{"compound": "L12 PtFe3", "system": "at 12 GPa", "method": "PBEsol", "remark": "without LO-TO splitting", "highest phonon wavenumber at q = 0 (without LO–TO splitting) [cm-1]": 310}
{"compound": "ZnHgSTe", "space_group": "R3m", "method": "Stillinger-Weber (force field)", "remark": "without LO-TO splitting", "highest phonon wavenumber at q = 0 (without LO–TO splitting) [cm-1]": 438}
{"compound": "CdHgZnSe3", "space_group": "P3m1", "method": "Stillinger-Weber (force field)", "remark": "without LO-TO splitting", "highest phonon wavenumber at q = 0 (without LO–TO splitting) [cm-1]": 314}
{"compound": "AlGa2As3", "space_group": "Imm2", "system": "(001) biaxial strain, ε = +0.8%", "method": "GFN1-xTB (tight binding)", "remark": "without LO-TO splitting", "highest phonon wavenumber at q = 0 (without LO–TO splitting) [cm-1]": 319}
{"compound": "Al2LuLaO6", "space_group": "I-42m", "method": "SevenNet-l3i5 (machine-learned potential)", "remark": "without LO-TO splitting", "highest phonon wavenumber at q = 0 (without LO–TO splitting) [cm-1]": 726}
{"compound": "Zn2Zr", "space_group": "Fd-3m", "system": "keeping the TaZn2 lattice", "method": "MACE-MPA-0 (machine-learned potential)", "remark": "without LO-TO splitting", "highest phonon wavenumber at q = 0 (without LO–TO splitting) [cm-1]": 322}
{"compound": "Pt7TaSi8", "space_group": "Pm", "method": "MACE-MPA-0 (machine-learned potential)", "remark": "without LO-TO splitting", "highest phonon wavenumber at q = 0 (without LO–TO splitting) [cm-1]": 376}
{"compound": "BiSbSe2Te", "system": "atomically thin sheet, in-plane ε_xx = ε_yy = +2%", "method": "PBEsol", "remark": "without LO-TO splitting", "highest phonon wavenumber at q = 0 (without LO–TO splitting) [cm-1]": 178}
{"compound": "ZnGeBr6", "system": "atomically thin sheet", "method": "LDA", "remark": "without LO-TO splitting", "highest phonon wavenumber at q = 0 (without LO–TO splitting) [cm-1]": 271}
{"compound": "ZnCd2MgSe4", "space_group": "I-4", "method": "PBE", "remark": "without LO-TO splitting", "highest phonon wavenumber at q = 0 (without LO–TO splitting) [cm-1]": 276}
{"compound": "SnAl2BaO6", "space_group": "I-42m", "method": "rigid-ion Morse (force field)", "remark": "without LO-TO splitting", "highest phonon wavenumber at q = 0 (without LO–TO splitting) [cm-1]": 816}
{"compound": "α′-InAg3", "space_group": "Pm-3m", "system": "at 10 GPa", "method": "PBEsol", "remark": "without LO-TO splitting", "highest phonon wavenumber at q = 0 (without LO–TO splitting) [cm-1]": 192}
{"compound": "Bi3Sb", "space_group": "Pm", "method": "PBEsol", "remark": "without LO-TO splitting", "highest phonon wavenumber at q = 0 (without LO–TO splitting) [cm-1]": 118}
{"compound": "Hg2Hf", "space_group": "Fd-3m", "method": "PET-OMat-S (machine-learned potential)", "remark": "without LO-TO splitting", "highest phonon wavenumber at q = 0 (without LO–TO splitting) [cm-1]": 207}
{"compound": "Sn2Co3Mn3", "space_group": "P-4m2", "method": "PET-OMat-S (machine-learned potential)", "remark": "without LO-TO splitting", "highest phonon wavenumber at q = 0 (without LO–TO splitting) [cm-1]": 257}
{"compound": "AlGaPSb", "space_group": "Pmm2", "method": "LDA", "remark": "without LO-TO splitting", "highest phonon wavenumber at q = 0 (without LO–TO splitting) [cm-1]": 405}
{"compound": "Ag2NiSn", "space_group": "Pm", "method": "MACE-MPA-0 (machine-learned potential)", "remark": "without LO-TO splitting", "highest phonon wavenumber at q = 0 (without LO–TO splitting) [cm-1]": 188}
{"compound": "BiCuPCl", "space_group": "P3m1", "method": "PBE+D3(BJ)", "remark": "without LO-TO splitting", "highest phonon wavenumber at q = 0 (without LO–TO splitting) [cm-1]": 287}
{"compound": "ZrGeTe", "space_group": "P4/nmm", "system": "uniaxial strain ∥ [001]: +1.2%", "method": "PET-OMat-S+D3(BJ) (machine-learned potential)", "remark": "without LO-TO splitting", "highest phonon wavenumber at q = 0 (without LO–TO splitting) [cm-1]": 237}
{"compound": "SrHgPBr", "space_group": "Pmm2", "method": "MACE-MPA-0 (machine-learned potential)", "remark": "without LO-TO splitting", "highest phonon wavenumber at q = 0 (without LO–TO splitting) [cm-1]": 320}
{"compound": "CdI2-type HfS2", "system": "(0001) biaxial strain, ε = -1.5%", "expt.": "unstrained HfS2 (1T, P-3m1): highest zone-centre phonon = 340.2 cm⁻¹ (300 K, Raman scattering)", "method": "PBE+D3(BJ)", "remark": "without LO-TO splitting", "highest phonon wavenumber at q = 0 (without LO–TO splitting) [cm-1]": 342}
{"compound": "SnCs2F6", "space_group": "Fm-3m", "method": "PET-MAD-S 1.6+D3(BJ) (machine-learned potential)", "remark": "without LO-TO splitting", "highest phonon wavenumber at q = 0 (without LO–TO splitting) [cm-1]": 552}
{"compound": "Li6PBi", "space_group": "P-6m2", "system": "-1.5% biaxial strain in the (0001) plane", "method": "PET-OMAD-S (machine-learned potential)", "remark": "without LO-TO splitting", "highest phonon wavenumber at q = 0 (without LO–TO splitting) [cm-1]": 481}
{"compound": "Janus SnSSe", "method": "PBE+D3(BJ)", "remark": "without LO-TO splitting", "highest phonon wavenumber at q = 0 (without LO–TO splitting) [cm-1]": 307}
{"compound": "SnPbLi2", "space_group": "P4/mmm", "system": "uniaxial strain ∥ [110]: -3%", "method": "MACE-MPA-0 (machine-learned potential)", "remark": "without LO-TO splitting", "highest phonon wavenumber at q = 0 (without LO–TO splitting) [cm-1]": 271}
{"compound": "MoW6", "space_group": "Fmmm", "method": "PET-OMat-S (machine-learned potential)", "remark": "without LO-TO splitting", "highest phonon wavenumber at q = 0 (without LO–TO splitting) [cm-1]": 232}
{"compound": "Sn2FeBaO6", "space_group": "P4/mmm", "method": "MACE-MPA-0 (machine-learned potential)", "remark": "without LO-TO splitting", "highest phonon wavenumber at q = 0 (without LO–TO splitting) [cm-1]": 832}
{"compound": "HfSeTe", "system": "sheet, +1.5% biaxial strain in its plane", "method": "PET-OMat-S (machine-learned potential)", "remark": "without LO-TO splitting", "highest phonon wavenumber at q = 0 (without LO–TO splitting) [cm-1]": 197}
{"compound": "MgZnSe2", "space_group": "R-3m", "system": "-1% uniaxial strain along [0001]", "method": "PBE", "remark": "without LO-TO splitting", "highest phonon wavenumber at q = 0 (without LO–TO splitting) [cm-1]": 261}
{"compound": "B1 CaTe", "system": "+2% [001] uniaxial strain, lateral dimensions fixed", "method": "PET-MAD-S 1.6 (machine-learned potential)", "remark": "without LO-TO splitting", "highest phonon wavenumber at q = 0 (without LO–TO splitting) [cm-1]": 159}
{"compound": "breithauptite (NiSb)", "space_group": "P63/mmc", "system": "-1% uniaxial strain along [0001]", "method": "r2SCAN", "remark": "without LO-TO splitting", "highest phonon wavenumber at q = 0 (without LO–TO splitting) [cm-1]": 269}
{"compound": "Si3H", "space_group": "P-3m1", "system": "-2% biaxial strain in the (0001) plane", "method": "rev-vdW-DF2", "remark": "without LO-TO splitting", "highest phonon wavenumber at q = 0 (without LO–TO splitting) [cm-1]": 2114}